First-principles data

formula & space group & system & theory & remark & result & experimental value \\
\hline
HgCr$_{2}$Se$_{4}$ (mercury chromium selenide) & Fd$\bar{3}$m & - & revPBE & - & magnetic moment 0.86 Bohr magnetons per atom & saturation moment per atom 0.806 μB (spinel) \\
CuSe$_{3}$Br & Pmna & - & r2SCAN0 & - & average volume per atom 26.0 A^3/atom & volume 24.80 Å³/atom (diffraction) \\
L12 ThRh$_{3}$ & - & - & vdW-DF-cx & - & average volume per atom 17.0 A^3/atom & volume 17.82 Å³/atom (diffraction) \\
monoclinic sodium nickel dioxide & - & - & revPBE+D3 & - & average volume per atom 9.9 A^3/atom & volume 9.98 Å³/atom (diffraction) \\
L10 NbIr & - & - & HSE & - & shear modulus of a randomly oriented polycrystal 113 GPa; isotropic Young's modulus 300 GPa; ν$_{iso}$ 0.327; elastic modulus C$_{11}$ 474 GPa; elastic modulus C$_{12}$ 175 GPa; elastic modulus C$_{13}$ 199 GPa & Young's modulus 268 GPa (L1_0) \\
Ba$_{6}$BiB$_{3}$S$_{12}$ & P2$_{1}$/c & - & BEEF-vdW & - & average volume per atom 26.8 A^3/atom & volume 25.68 Å³/atom (293 K, diffraction) \\
cubic perovskite potassium zinc trifluoride & - & at the r2SCAN geometry & GGA-PBEsol & on the structure from r²SCAN, of the electrons alone, at long wavelengths & n 1.56; birefringence Δn 0.000 & refractive index 1.53 (at 589 nm) \\
GdN (gadolinium(III) nitride) & Fm$\bar{3}$m & - & BEEF-vdW & - & local spin moment on Gd 6.89 μ_B & GdN (Fm-3m): ordered moment 7 μB (film, 79.4 nm, for Gd, SQUID saturation magnetisation) \\